Calculated properties

Within LDA, AlGaHf (#187) is found to have a density of states within about 0.2 eV of the Fermi energy of 0.421 states/eV per atom and a mean magnitude of the group velocity on the Fermi surface of 6.167 10⁵ m/s.

ordered Mg0.2Zn0.8Te0.4Se0.6 (#8) was studied in PBEsol, where its lowest zone-center optical phonon frequency (negative if imaginary) equals 42.44 1/cm.

Within rVV10, BiSb3STe5 (#6) (uniaxial strain ε = +2.4% along [001]) (remark: doubtful: the gap is so narrow that the bands may be crossed or inverted) is found to have a theoretical bandgap energy of 0.1 eV.

Within PBEsol+U+SOC, Mn2SrP2 (#164) is found to have a theoretical bandgap energy of 0.0 eV.

In2Ti6O (#225) was studied in HSE06, where its atomic volume equals 16 Å³ per atom.

Within r2SCAN+SOC, kesterite SnCu2BeSe4 is found to have a conduction-band effective mass of 0.09 m0.

Within OFR2, SnGaAl5 (#123) is found to have a theoretical bandgap energy of 0.0 eV.

SnZnKRb (#11) (biaxially strained by +3.6% in the (001) plane, cell otherwise fixed) was studied in DD-r2SCANH (remark: doubtful: the k-points may have missed a band edge, or a crossing of bands), where its theoretical bandgap energy equals 1.0 eV.

Within PET-OMat-S (machine-learned potential), GaAuCoTi (#119) (under an applied pressure of 4 GPa) (remark: doubtful: it relaxed to a cell whose proportions differ from the given one's by over 8%; without LO-TO splitting) is found to have a highest phonon wavenumber at q = 0 (without LO–TO splitting) of 258 1/cm.

Within PBEsol, Fr2AsCl5 (I4mm) is found to have an atomic volume of 35 Å³ per atom.

Ru2GeO (#160) was studied in r2SCAN, where its atomic volume equals 13 Å³ per atom.

Within r2SCAN, indium antimonate (#141) (fixed InPO4 cell) (remark: doubtful: two programs disagree under PBEsol) is found to have a theoretical minimum direct energy gap of 2.714 eV.

Hf3Zr (Pmm2) (on the lattice of Sc3Zr) was studied in PBEsol, where its density of states within about 0.2 eV of the Fermi energy equals 0.885 states/eV per atom, its mean magnitude of the group velocity on the Fermi surface equals 3.267 10⁵ m/s, its orientationally averaged unscreened plasma frequency equals 3.877 eV and its direction-averaged ρλ equals 14.83 10⁻¹⁶ Ω m².

PdZrSrBaO6 (#216) was studied in PBEsol (remark: doubtful), where its average ε_∞ equals 6.602 and its isotropically averaged refractive index n(λ → ∞) equals 2.569.

PbZnCu2Se4 (#82) was studied in PBEsol, where its formation energy equals -0.3 eV atom⁻¹.

Within r2SCAN+D3(BJ), TiSe2Cl2 (P-1) is found to have an atomic volume of 23 Å³ per atom.

Ti2ScN (#65) was studied in PET-MAD-S 1.6 (machine-learned potential), where its Hill-averaged shear modulus G_H equals 72.15 GPa, its aggregate Young's modulus Y (VRH) equals 179.4 GPa, its Poisson's ratio (Voigt–Reuss–Hill average) equals 0.243, its longitudinal sound velocity v_l (polycrystalline) equals 7.051 km s⁻¹, its speed of sound (shear waves, polycrystal) equals 4.106 km s⁻¹ and its Debye characteristic temperature from elastic data equals 549.8 K.

Within r2SCAN+rVV10, CuHfSrAs2 (#119) is found to have a density of states within about 0.2 eV of the Fermi energy of 0.609 states/eV per atom.

Within PBEsol, PbAg2SeTe2 (#36) is found to have a density of states within about 0.4 eV of the Fermi energy of 0.597 states/eV per atom, a Hill-averaged shear modulus G_H of 5.58 GPa, an aggregate Young's modulus Y (VRH) of 16.06 GPa, a Poisson's ratio (Voigt–Reuss–Hill average) of 0.440, a longitudinal sound velocity v_l (polycrystalline) of 2.800 km s⁻¹ and a speed of sound (shear waves, polycrystal) of 0.917 km s⁻¹.

Within r2SCAN, Ti4C3 (#139) is found to have a mass density of 4.697 g/cm3, an average nearest-neighbour interatomic distance of 2.111 angstrom, an a-axis lattice constant of 4.305 angstrom, a lattice parameter c of 8.679 angstrom and a mean first-shell distance at the Ti site of 2.147 angstrom.

CuAgAsO4 (#82) was studied in PBEsol, where its formation energy equals -0.8 eV atom⁻¹.

Within PET-OMAD-S+D3(BJ) (machine-learned potential), Bi3S3O2 (#139) (+3% [100] uniaxial strain, lateral dimensions fixed) is found to have a lowest zone-center optical phonon frequency (negative if imaginary) of 11.56 1/cm.

AgGa3As2Te2 (P-4m2) was studied in PET-OMat-S (machine-learned potential), where its formation energy equals -0.3 eV atom⁻¹.

Within r2SCAN, Pt2Mn3 (#123) (+2% [100] uniaxial strain, lateral dimensions fixed) (remark: not the ground state) is found to have a density of states within about 0.2 eV of the Fermi energy of 0.413 states/eV per atom, a spin polarisation near the Fermi level of -38.04 % and a largest atomic spin magnetic moment of 4.177 μ_B.

Within r2SCAN, AlTaZrC (#186) is found to have a mass density of 8.264 g/cm3, an average nearest-neighbour interatomic distance of 2.382 angstrom, an a-axis lattice constant of 3.180 angstrom, a lattice parameter c of 14.28 angstrom and a ⟨d_NN⟩ (Zr site, 3-fold coordination) of 2.288 angstrom.

Within r2SCAN, CsKPt3Se4 (Fmm2) is found to have a m_h* (harmonic average over directions) of 0.854 m0, a maximum phonon frequency at Γ (simulation cell) of 236.6 1/cm and an excess enthalpy over a mechanical mixture of Fmmm K2Pt3Se4 and Fmmm Cs2Pt3Se4 of 5.662 meV atom⁻¹.

Within PBEsol, tetragonal zircon BiVO4 (I41/amd) is found to have a theoretical minimum direct energy gap of 2.503 eV.

Within r2SCAN, CsYHgF6 (P312) (+2% uniaxial strain along [0001], other dimensions held) is found to have a static k value of 7.

indium nitride (#216) (uniaxial strain ε = +1.2% along [111]) was studied in GFN1-xTB (tight binding), where its atomic volume equals 17 Å³ per atom. In the lab, unstrained InN (P63mc) shows a volume of 15.39 Å³/atom (diffraction).

SrCuAsF (P4/nmm) was studied in SevenNet-0 (machine-learned potential), where its formation energy equals -1.7 eV atom⁻¹.

Within r2SCAN, TaLuSe4 (#15) is found to have a theoretical bandgap energy of 0.3 eV.

Within r2SCAN, ordered BeSiP0.5Sb1.5 (#5) (fixed Be2Si2PAs3 cell) is found to have a theoretical bandgap energy of 0.4 eV.